Simulation summary

Q: What does HSE06 give for CsRbCa₂As₂ in No. 99?
A: The calculated smallest direct gap is 2.245 eV and the hole mass (harmonic mean over directions) is 0.990 m_e.

Q: What does r²SCAN give for InSbTe2 in Fd-3m?
A: The density is 6.362 g/cm³, the mean distance to the nearest neighbour is 3.153 Å and the lattice constant a is 12.71 Å.

Task: estimate the AM05 result for Co₂Pt₂PdNi in No. 99.
Answer: net magnetic moment 0.9 μB per atom

Task: estimate the PET-OMat-S (machine-learned potential) result for Zr₄TiVN₆ in No. 38.
Answer: bulk modulus 235 GPa

Q: What does r²SCAN give for Pt3AuZn4 in P4/mmm (+1.5% uniaxial strain along [100])?
A: The calculated band gap is 0.0 eV.

Task: estimate the r²SCAN result for Hf3Ta2C3N2 in I4/mmm.
Answer: lowest optical phonon at the zone centre (negative if imaginary) 92.65 cm⁻¹

Q: What does SevenNet-l3i5 (machine-learned potential) give for Zr₂OF₅ in No. 139?
A: The volume is 18 Å³ per atom.

Q: What does r²SCAN give for BaMgAg₂Al in No. 22 (F222 order)?
A: The density of states within about 0.4 eV of the Fermi level is 0.542 states/eV per atom and the energy relative to the I-4m2 order is -0.327 meV/atom.

Q: What does PBEsol give for CoPtPd5 in R3m?
A: The volume is 14 Å³ per atom.

Task: estimate the r2SCAN+D3(BJ) result for Pt₅SSe₄Te₅ in No. 156 (-0.5% biaxial strain in the (0001) plane).
Answer: volume 22 Å³ per atom

Q: What does r²SCAN give for MnFe₈Pt₂Pd in No. 38 (remark: not the ground state)?
A: The density of states within about 0.4 eV of the Fermi level is 0.726 states/eV per atom, the spin polarisation near the Fermi level is -64.64 % and the largest spin moment on one atom is 3.856 μB.

Q: What does PET-OMat-S (machine-learned potential) give for Nb₃MoC₂N₂ in No. 156?
A: The lowest optical phonon at the zone centre (negative if imaginary) is 111.0 cm⁻¹.

Q: What does HSEsol give for Heusler MnCo₂Sn?
A: The calculated band gap is 0.0 eV.

Task: estimate the r²SCAN result for K₂Ga₂As₃ in No. 14 (+1.5% uniaxial strain along [100]).
Answer: volume 26 Å³ per atom
In experiments on unstrained K2Ga2As3 (P21/c), the volume is 25.95 Å³/atom (diffraction).

Task: estimate the PET-OMat-S (machine-learned potential) result for CoNi₂Pd₂Cu₃ in No. 99.
Answer: lowest optical phonon at the zone centre (negative if imaginary) 117.4 cm⁻¹

Task: estimate the PBEsol result for Zr2FeIn3 in P63/mmc (remark: not the ground state; doubtful).
Answer: largest spin moment on one atom 2.210 μB

Task: estimate the r²SCAN result for Sr₃Ca₅Ni₂S₁₂ in No. 155.
Answer: lattice constant a 11.15 Å, lattice constant c 13.50 Å, density 3.308 g/cm³, mean distance to the nearest neighbour 2.549 Å, shortest distance from Ca to its first shell of neighbours 2.752 Å and longest distance from Ca to its first shell of neighbours 3.594 Å

Task: estimate the MACE-MPA-0 (machine-learned potential) result for Ti₂Co₃Si in No. 194.
Answer: volume 12 Å³ per atom

Task: estimate the r²SCAN result for TaMo₃Rh₂Co₂ in No. 42.
Answer: formation energy -0.1 eV per atom

Q: What does PBEsol give for AlBi3Mo4N12 in C2?
A: The calculated smallest direct gap is 1.042 eV.

Q: What does PET-MAD-S 1.6 (machine-learned potential) give for Hf₃TiBi₂As₂ in No. 164 (P-3m1 order with 50% unlike pairs)?
A: The transverse speed of sound in a polycrystal is 2.296 km/s and the elastic Debye temperature is 272.5 K.

Q: What does r²SCAN give for manganese selenide in No. 166?
A: The net magnetic moment is 0.0 μB per atom.

Task: estimate the LDA result for ruthenium (+0.75% uniaxial strain along [11-20]).
Answer: volume 13 Å³ per atom
Experiment gives unstrained Ru (P63/mmc) a volume of 13.55 Å³/atom (diffraction).

Task: estimate the PBEsol result for RbMgCuTe₂ in No. 119.
Answer: mean electron effective mass 0.16 electron masses